{"formula": "K2Hg2CdS4", "sg": "Pbcn", "case": "temperature: 300", "xc": "Boltzmann equation in r²SCAN+rVV10", "directionally averaged lattice thermal conductivity κ_L at 300 K from the r2SCAN phonon BTE [W/(m·K)]": 0.89, "κ_lat along the lowest-conductivity axis (T = 300 K, BTE, r²SCAN) [W/(m·K)]": 0.66, "ratio of largest to smallest principal lattice thermal conductivity at 300 K from the phonon Boltzmann equation at the r²SCAN level": 1.69, "mean fractional phonon linewidth ⟨Γ/ω⟩ at T = 300 K from vdW-corrected r²SCAN [%]": 3.9, "off-diagonal share of the phonon thermal conductivity at 300 K (r2SCAN including dispersion interactions) [%]": 23}
{"formula": "BaIn2Te4", "sg": "Cccm", "case": "(010) surface", "xc": "r²SCAN+rVV10", "surface energy σ [J/m^2]": 0.43}
{"formula": "aragonite-type NdBO3", "observed": "volume = 11.73 Å³/atom (diffraction)", "xc": "r²SCAN, at 300 K with vibrations", "phonon-corrected volume V at 300 K from the r2SCAN meta-GGA [Å³/atom]": 11.92}
{"formula": "WSeS(001) surface", "sg": "Pm", "xc": "r²SCAN+rVV10", "surface energy σ [J/m^2]": 0.17}
{"formula": "Mg3As2I12(0001) surface", "sg": "P622", "xc": "DFT-r2SCAN", "ionization energy [eV]": 6.70}
{"formula": "InAlO3", "sg": "P63/mmc", "case": "temperature: 300, grain: 20", "xc": "Boltzmann equation in the hybrid HSE06", "average κ_L at 300 K (HSE06, BTE) [W/(m·K)]": 27.30, "smallest principal value of the HSE06 BTE lattice thermal conductivity tensor at 300 K [W/(m·K)]": 24.45, "κ_L anisotropy (max/min) at 300 K from the HSE06 phonon BTE": 1.17, "average phonon linewidth-to-frequency ratio at 300 K from the Boltzmann transport equation with HSE06 [%]": 1.10, "relative weight of the Wigner coherence term in κ_lat at 300 K (BTE with the HSE06 hybrid functional) [%]": 1.00, "directionally averaged HSE06 κ_L at 300 K with 20 nm grains [W/(m·K)]": 8.5}
{"formula": "Li19Cu2Zn3Si8", "sg": "P-6m2", "xc": "DFT-r2SCAN", "average volume per atom [Å³/atom]": 15.7}
{"formula": "Ta7Mo2Ga3(111) surface", "sg": "P42/mmc", "xc": "DFT-r2SCAN", "surface energy σ [J/m^2]": 2.32}
{"formula": "calcite-type ScBO3", "case": "temperature: 300", "observed": "thermal conductivity = 23 W/(m K) (along c, 300 K, absolute steady-state longitudinal heat flow)", "xc": "DFT-r2SCAN", "LTC in the direction of easiest heat flow at 300 K from the phonon Boltzmann equation at the r2SCAN level [W/(m·K)]": 18.33, "Tr(κ_L)/3 of the isotopically pure material at 300 K (BTE, r2SCAN functional) [W/(m·K)]": 18.13, "four-phonon contribution to the total scattering rate of heat-carrying phonons at 300 K (BTE, r2SCAN) [%]": 5.0, "phonon MFP at 50% of cumulative κ_L at 300 K from the Boltzmann transport equation with r2SCAN [nm]": 32.9, "r2SCAN phonon thermal conductivity in the a direction at 300 K from Boltzmann transport theory [W/(m·K)]": 18.33, "b-axis lattice thermal conductivity at 300 K from the Boltzmann transport equation with r2SCAN [W/(m·K)]": 18.33}
{"formula": "CaY3Sc4Te8", "sg": "R-3m", "case": "(01-12) surface", "xc": "DFT-r2SCAN", "surface energy σ [J/m^2]": 0.42}
{"formula": "Li2TiS3", "sg": "P-1", "xc": "DFT-r2SCAN", "density [g/cm3]": 2.66, "E_coh per atom [eV atom⁻¹]": 4.34}
{"formula": "BeB6C", "sg": "C2/m", "xc": "DFT-r2SCAN", "ΔE_f [eV atom⁻¹]": -0.19}
{"formula": "Sc2O", "sg": "Fd-3m", "xc": "DFT-r2SCAN", "electrical resistivity due to phonon scattering at 300 K in the direction of highest conductivity, calculated with r²SCAN [uOhm cm]": 79.91, "ratio of the largest to the smallest principal resistivity calculated with r2SCAN": 1.00, "electrical resistivity due to phonon scattering at 77 K, calculated with Ziman's formula and the r2SCAN functional [uOhm cm]": 7.65, "r2SCAN phonon-limited TCR at 300 K [% per K]": 0.400, "electron transport lifetime τ_tr at 300 K (Drude model, r2SCAN) [fs]": 12.6, "unscreened plasma frequency ω_p from the r²SCAN functional [eV]": 2.20}
{"formula": "CsNiO2", "sg": "P622", "xc": "r²SCAN+U", "magnetic moment [μB/atom]": 0.00}
{"formula": "Pd2Cu11Zn7", "sg": "P4/mmm", "xc": "DFT-r2SCAN", "average volume per atom [Å³/atom]": 12.5}
{"formula": "Sc2C3", "sg": "I-43d", "xc": "DFT-r2SCAN", "magnetic moment [μB/atom]": 0.00}
{"formula": "Ti3Po2O10", "sg": "C2/c", "xc": "DFT-r2SCAN", "average volume per atom [Å³/atom]": 12.0}
{"formula": "TlPbLaSi3O9", "sg": "P-1", "xc": "DFT-r2SCAN", "ΔE_f [eV atom⁻¹]": -2.75}
{"formula": "MgGe4Te2", "sg": "R-3m", "xc": "HSE06+D3", "theoretical bandgap energy [eV]": 0.00}
{"formula": "Ti6CuCd", "sg": "Pm-3", "xc": "DFT-r2SCAN", "bulk modulus B [GPa]": 112}
{"formula": "PbSc2O4", "sg": "Pnma", "xc": "B3LYP", "remark": "without LO-TO splitting", "highest phonon wavenumber at q = 0 (without LO–TO splitting) [cm^-1]": 617}
{"formula": "LaInSb2", "sg": "P21/m", "case": "(001) surface", "xc": "r²SCAN+rVV10", "surface energy σ [J/m^2]": 0.79}
{"formula": "Ta9As", "sg": "P4/nmm", "xc": "r²SCAN+rVV10", "energy width of the hyperbolic regime [eV]": 0.00, "chroma C*": 2, "L* value": 72, "a*": 2, "color coordinate b*": -1, "smallest eigenvalue of the plasma frequency tensor [eV]": 2.80}
{"formula": "SrFe2O4", "sg": "Pca21", "observed": "SrFe2O4 (P21/c): volume = 14.32 Å³/atom (diffraction)", "xc": "DFT-r2SCAN", "average volume per atom [Å³/atom]": 14.3}
{"formula": "In3S2", "sg": "C2/m", "case": "temperature: 900, bands: hse06, carriers: holes, doping: 19", "xc": "r²SCAN's bands fitted to HSE06's (with spin-orbit coupling)", "E_g of the adopted band structure in HSE06 with spin-orbit interaction [eV]": 1.02}
{"formula": "TlMg2SbO6", "sg": "R3", "xc": "r²SCAN+rVV10", "bulk modulus B [GPa]": 152}
{"formula": "CuPd4O5", "sg": "P42/m", "xc": "r²SCAN+U", "average volume per atom [Å³/atom]": 12.2}
{"formula": "Hg3ZnS4", "sg": "I-42m", "case": "temperature: 600, bands: hse06, carriers: holes, doping: 19", "xc": "strained cells' levels (r²SCAN, without spin-orbit coupling)", "hole deformation potential [eV]": 2.9}
{"formula": "CdSn4Te5", "sg": "P3m1", "xc": "DD-RSH-CAM with spin-orbit coupling", "theoretical bandgap energy [eV]": 0.62}
{"formula": "BaTa2Se4", "sg": "Pbcm", "xc": "DFT-HSE06", "ΔE_f [eV atom⁻¹]": -1.32}
{"formula": "TmBi2O4I", "sg": "P4/mmm", "xc": "r²SCAN+rVV10", "remark": "4f moments left out", "magnetic moment [μB/atom]": 0.00}
{"formula": "Li2YAg2Te4", "sg": "P-3m1", "xc": "r²SCAN+D4", "theoretical bandgap energy [eV]": 0.00}